Calculated properties

| formula | space group | functional | remark | result | lab value |
|---|---|---|---|---|---|
| KAlTiO4 | P31c | r2SCAN meta-GGA | - | D_calc 2.58 g cm⁻³; E_coh per atom 5.98 eV/atom | - |
| Sr2NiF7 | C2/m | r2SCAN+U | - | computed Eg (direct) 2.01 eV | - |
| TaWS | P4/nmm | DFT (PBE) | - | mean atomic volume 17.7 A^3/atom | - |
| Mn₁₀Al₁₁Si₉ | P4 | r2SCAN meta-GGA | - | enthalpy of formation -0.29 eV/atom | - |
| HfZrB₄ | P6/mmm | r2SCAN meta-GGA | - | D_calc 8.59 g cm⁻³; E_compound − E_competing phases -1 meV/atom; E_coh per atom 7.20 eV/atom; density of states at the Fermi level 0.09 per eV per atom | - |
| ErCl3 | C2/m | r2SCAN meta-GGA | 4f moments left out | magnetization M 0.00 μB/atom | - |
| Ca₄SeS₃ | Cmmm | an optimally tuned hybrid (PBE-based, with a spin-orbit correction) | - | computed difference between the minimum direct gap and the fundamental gap with the optimally tuned hybrid functional 0.00 eV | - |
| LiSO3F | R-3 | r2SCAN+rVV10 | - | enthalpy of formation -1.94 eV/atom | - |
| CaYbO₂ | R-3m | HSE06 hybrid DFT | - | computed VBM–CBM gap 1.10 eV | - |
| ZnNi₂O₃ | P-3m1 | r2SCAN+U | - | magnetization M 0.00 μB/atom | - |
| MnCoSn | P6₃/mmc | r2SCAN meta-GGA | - | maximum magnetic moment on an individual atom 3.75 Bohr magnetons; μ0M 1.17 T; abs(P(EF)) 12 % | saturation moment per atom 0.7 μB (Ni2In type) |
| NaPtPb | Pnma | r2SCAN meta-GGA | - | enthalpy of formation -0.35 eV/atom | - |
| PdPbSn | F-43m | r2SCAN meta-GGA | - | magnetization M 0.00 μB/atom | - |
| Fe2Pt | I4/mmm | r2SCAN meta-GGA | - | maximum magnetic moment on an individual atom 3.06 Bohr magnetons; μ0M 1.89 T; abs(P(EF)) 73 %; energy of the lowest non-ferromagnetic order relative to the ferromagnetic state 14 meV per magnetic atom | - |
| HfZrSe₄ | P2/m | r2SCAN+rVV10 | - | D_calc 6.38 g cm⁻³; E_compound − E_competing phases 1 meV/atom; E_coh per atom 5.47 eV/atom | - |
| BiCuS2 | Pnma | HSEsol | - | computed Eg (direct) 1.57 eV; computed SOC-corrected band gap 1.16 eV; D_calc 6.56 g cm⁻³; E_compound − E_competing phases -11 meV/atom | band gap 1.65 eV, density 6.38 g/cm³ (emplectite, 298 K, specific gravity) |
| La₂MnGaO₆ | P2₁/c | r2SCAN+U | - | computed VBM–CBM gap 1.15 eV | - |
| MgBeTe₂ | I-42d | an optimally tuned hybrid (PBE-based) | - | short-range HFX fraction αSR (tuned) 40.2 %; spread Ω of the Wannier function used in the optimal tuning 2.89 Å² | - |
| Sr₂Pt₂Hg | Immm | r2SCAN meta-GGA | - | magnetization M 0.00 μB/atom | - |
| KBO₂ | Cmc2₁ | HSE06 hybrid DFT | - | mean atomic volume 14.7 A^3/atom | KBO2 (R-3c): volume 14.37 Å³/atom (diffraction) |
| NaGa2H7 | R-3c | r2SCAN meta-GGA | - | enthalpy of formation -0.04 eV/atom | - |
| NaGdO₂ | I4₁/amd | r2SCAN meta-GGA | - | maximum magnetic moment on an individual atom 6.86 Bohr magnetons; μ0M 0.00 T; energy of the lowest non-ferromagnetic order relative to the ferromagnetic state -6 meV per magnetic atom | - |
| NaNbO₃ | Fd-3m | r2SCAN meta-GGA | - | computed Eg (direct) 3.49 eV | NaNbO3 (Pbcm): smallest direct gap 4.45 eV (295 K, spectroscopic ellipsometry) |
| CoMn₃Te₄ | P-42m | r2SCAN+rVV10 | the magnetic order is undecided | maximum magnetic moment on an individual atom 4.22 Bohr magnetons; μ0M 0.00 T | - |